First-principles data

AuCoFeV [#47] by r²SCAN (remark: doubtful) -> incompressibility 129 GPa
Cd5ZnS5Te [P3m1] by HSE -> conduction-band effective mass 0.16 m0
Al$_3$Rh$_5$ [#65], in the unit cell of Pd$_5$Al$_3$ by HSE -> theoretical VBM–CBM gap 0.00 eV
Co$_2$SiGe [#4], in the unit cell of Ru$_2$SiGe by GGA-PBEsol -> Debye temperature from elastic constants 355.8 K
La2InTe [R-3m] by DFT-LDA -> density of states within about 0.2 eV of the Fermi energy 0.622 states/eV per atom, mean Fermi velocity ⟨v$_F$⟩ 3.721 10⁵ m/s
Au$_2$Ca$_2$AsSb [#156] by N12-SX -> density of states within about 0.2 eV of the Fermi energy 0.048 states/eV per atom
hcp aluminum [#194] by HSE -> mean atomic volume 16.4 Å3/atom [lab value: Al (Fm-3m): volume 16.41 Å³/atom (diffraction)]
RbGeBi [#186] by mBEEF -> mean atomic volume 36.8 Å3/atom
AlZr$_3$P [#63] by PET-MAD-S 1.6 (machine-learned potential) (remark: without LO-TO splitting) -> highest Γ-point phonon frequency 452 cm⁻¹
Au9CuAg2 [Cmmm] by r²SCAN -> lattice parameter c 8.245 Å, theoretical density 16.68 g/cm^3, nearest-neighbor distance averaged over all atoms 2.835 Å, min. Cu–1NN distance 2.803 Å
SrCr2O5 [P21/m] by r²SCAN -> transverse elastic wave velocity in the polycrystal 3.315 km s⁻¹, Debye temperature from elastic constants 467.3 K
PdSr$_3$Ca [#107] by GGA-PBEsol -> wavenumber of the lowest-lying optical phonon at the Brillouin zone centre (negative if imaginary) 61.30 cm⁻¹
AuAsTe [#15] by r²SCAN+SOC (remark: doubtful: it includes the strain energy of another functional's geometry) -> heat of formation -0.07 eV per atom
Sn$_4$AuAg$_2$ [#166], at a pressure of 2.5 GPa by WC -> density of states within about 0.2 eV of the Fermi energy 0.420 states/eV per atom
Pb$_4$BaS$_5$ [#71] by HSE -> mean atomic volume 27.8 Å3/atom
MgRb$_2$Br$_2$Cl$_2$ [#139] by GGA-PBEsol -> conduction-band effective mass 0.36 m0
Al$_2$SeS [#160] by r²SCAN+D3(BJ) (remark: without LO-TO splitting) -> highest Γ-point phonon frequency 482 cm⁻¹
AgLaSrSe$_3$ [#12], biaxially strained by -0.75% in the (010) plane by PET-OMAD-S (machine-learned potential) -> mean atomic volume 27.0 Å3/atom
AuPd$_2$V [#123] by SevenNet-0 (machine-learned potential) -> wavenumber of the lowest-lying optical phonon at the Brillouin zone centre (negative if imaginary) 73.52 cm⁻¹
V5CuCo4 [P4/mmm] by PET-OMat-S (machine-learned potential) -> elastic constant C$_{44}$ 110.2 GPa, Poisson's ratio (Voigt–Reuss–Hill average) 0.342, aggregate compressional wave velocity V$_P$ 6.051 km s⁻¹, transverse elastic wave velocity in the polycrystal 2.964 km s⁻¹, Debye temperature from elastic constants 434.3 K
LiTlTiF₆ [P312], (0001) biaxial strain, ε = -1.5% by GGA-PBEsol -> strain energy 1.777 meV/atom, average in-plane stress (tensile positive) -0.878 GPa
TiPdGe [P-62m], +2% uniaxial strain along [1-100], other dimensions held by PET-OMat-S (machine-learned potential) -> strain energy 4.040 meV/atom, uniaxial stress (tension positive) 3.965 GPa
SnAg$_2$Cu$_3$ [#38] by GGA-PBEsol -> mean atomic volume 14.9 Å3/atom
MnSe [P63/mmc] by RPA@PBEsol (remark: not the ground state; doubtful: it includes the strain energy of another functional's geometry) -> heat of formation -0.55 eV per atom [lab value: MnSe (Fm-3m): formation enthalpy -154.81 kJ/mol]
sodium antimony disulfide (NaSbS$_2$) [#12], biaxially strained by -1.5% in the (001) plane by HSE06@PBE -> theoretical direct band gap 0.757 eV [lab value: NaSbS2 (alloy, Fm-3m): smallest direct gap 2.0 eV (film, optical absorption)]
CH4N2O [P21212], at 2 GPa by r²SCAN+D3(BJ) -> conduction-band effective mass 1.62 m0
CuCo$_2$W [#139] by HSE -> heat of formation 0.48 eV per atom
lithium tetracyanoborate (LiBC$_4$N$_4$) [#215] by DD-RSH-CAM -> theoretical VBM–CBM gap 10.86 eV
TaTl$_2$KSe$_4$ [#121], in the unit cell of RbTl$_2$TaSe$_4$ by HSE -> conduction-band effective mass 0.99 m0
ScIrSi3 [I4mm], on the lattice of YIrSi3 by GGA-PBEsol -> nearest-neighbor distance averaged over all atoms 2.466 Å, mean Sc-site bond distance (CN = 17) 3.200 Å
SnAu$_4$Ba [#216] by RPA@r²SCAN -> heat of formation -0.36 eV per atom
In$_2$Sr$_6$O [#225], +1% [111] uniaxial strain, lateral dimensions fixed by HSE12s -> theoretical VBM–CBM gap 0.00 eV